First-principles data

With HSE06, we obtain for HgZn2S2Te (P3m1) a theoretical VBM–CBM gap of 0.79 eV.
With r2SCAN, we obtain for behierite (BTaO4) an a-axis length of 6.223 Å, a c lattice constant of 5.482 Å, a mass density of 8.002 g cm⁻³ and an average nearest-neighbor distance of 1.564 Å. When it is measured, a = 6.213, c = 5.486 Å (zircon type) and the density is 7.86 g/cm³ (behierite).
With LDA, we obtain for NaTaO3 (Cmmm) (remark: doubtful: it includes the strain energy of another functional's geometry) a ΔH_f of -2.89 eV atom⁻¹. In experiments on NaTaO3 (orthorhombic perovskite, Pnma), the formation enthalpy is -1378 kJ/mol (powder, 298 K, oxide melt solution calorimetry with thermochemical cycle).
Calculations on TiMnPt2 (I4/mmm) with r2SCAN yield a mass density of 13.68 g cm⁻³, an average nearest-neighbor distance of 2.741 Å and an average bond length from Mn to its 12 closest atoms of 2.767 Å.